Calculated properties

[LDA] WSiC2 (R3m): density of states within about 0.2 eV of the Fermi level = 0.393 states/eV per atom, mean Fermi velocity = 3.469 10⁵ m/s, Drude plasma energy (mean over directions) = 3.596 eV, Drude plasma energy (in the basal plane) = 3.893 eV, Drude plasma energy (along c) = 2.913 eV, resistivity times mean free path, ρλ (mean over directions) = 15.65 10⁻¹⁶ Ω m²
[r2SCAN] Co4Hf4Ge7 (I4/mmm), biaxially strained by -0.5% in the (001) plane (remark: doubtful: the average over energy may be far from the value at the Fermi level itself, and can even change the other way): density of states within about 0.4 eV of the Fermi level = 0.513 states/eV per atom
[PBE+D3(BJ)] demicheleite-(Br) (BiSBr), biaxially strained by -1% in the (010) plane: lattice constant a = 8.073 Å, lattice constant b = 4.082 Å, lattice constant c = 9.612 Å, density = 6.730 g/cm³, mean distance to the nearest neighbour = 2.768 Å, shortest distance from Bi to its first shell of neighbours = 2.629 Å; vs observed: BiSBr (Pnma): a = 8.155, b = 4.064, c = 9.86 Å (powder X-ray diffraction, on the paper's own axes); unstrained BiSBr (Pnma): density 6.83 g/cm³ (298 K, X-ray)
[PBEsol] PdMg2 (Fm-3m): density of states within about 0.2 eV of the Fermi level = 0.322 states/eV per atom, mean Fermi velocity = 10.06 10⁵ m/s
[PBE+D3(BJ)] In3GaSe3S (P3m1), biaxially strained by -1.5% in the (0001) plane: lowest optical phonon at the zone centre (negative if imaginary) = 18.25 cm⁻¹
[PBE] Y2Fe17B3 (R-3m): net moment = 1.56 μB/atom
[LDA] Sn4Ge4Te9S3 (P1) (remark: doubtful: the gap is so narrow that the bands may be inverted): hole mass (harmonic mean over directions) = 0.642 m_e
[PBEsol] Cd3SeTe2 (P-3m1): bulk modulus = 61 GPa
[HSE06@PBE] In2Ga3Al3N8 (Pm), Pm atomic arrangement with 67% mixed pairs: calculated smallest direct gap = 2.229 eV
[revTPSS] Au2PdIn (Pmmm): density of states within about 0.2 eV of the Fermi level = 0.458 states/eV per atom, mean Fermi velocity = 6.502 10⁵ m/s
[GFN1-xTB (tight binding)] GaB3N3As (Pmm2), at a pressure of 2 GPa (remark: doubtful: it relaxed to a cell whose proportions differ from the given one's by over 8%): volume = 10.7 Å³/atom
[r2SCAN] ZnVAsO6 (Cm): energy of formation = -1.84 eV/atom
[PBE] SrPbCl4 (R-3m), +1.5% uniaxial strain along [11-20]: calculated band gap = 4.18 eV
[PBEsol] HfZrPtAl (F-43m), same cell size and shape as HfZrNiAl: mean distance to the nearest neighbour = 2.800 Å, mean distance from the Pt site to its 8 nearest neighbours = 2.800 Å
[LDA] MgHgZnTe3 (Imm2): mean electron mass = 0.06 m_e
[PBE] SrCaMn2Bi4 (P4mm) (remark: not the ground state): net moment = 0.99 μB/atom
[SCAN] BaAlSiH (P3m1): volume = 21.3 Å³/atom
[PET-OMAD-S (machine-learned potential)] SnSi2C3 (P3m1), biaxially strained by -1% in the (0001) plane: energy relative to the unstrained cell = 3.198 meV/atom, mean in-plane stress, positive in tension = -4.281 GPa
[PBEsol] KYHf2O6 (Amm2): density = 7.012 g/cm³, mean distance to the nearest neighbour = 2.134 Å, lattice constant a = 8.214 Å, lattice constant b = 5.709 Å, lattice constant c = 5.868 Å, mean distance from the Y site to its 11 nearest neighbours = 2.745 Å
[PBE] Ga4NAs3 (Cmmm), at 12 GPa: lattice constant a = 7.349 Å, lattice constant b = 9.905 Å, lattice constant c = 3.378 Å, density = 6.991 g/cm³, mean distance to the nearest neighbour = 2.378 Å, shortest distance from Ga to its first shell of neighbours = 2.257 Å
[PET-OMat-S (machine-learned potential)] Ni4HCl (P2/m): bulk modulus = 92 GPa
[GFN1-xTB (tight binding)] SnSi3 (R3m), +3% uniaxial strain along [0001], other dimensions held: lowest optical phonon at the zone centre (negative if imaginary) = 66.68 cm⁻¹
[PBEsol] HfSiO4 (F-43m), biaxially strained by -1.6% in the (001) plane: calculated smallest direct gap = 5.220 eV
[Stillinger-Weber (force field)] Cd8S7Se (P3m1): volume = 25.2 Å³/atom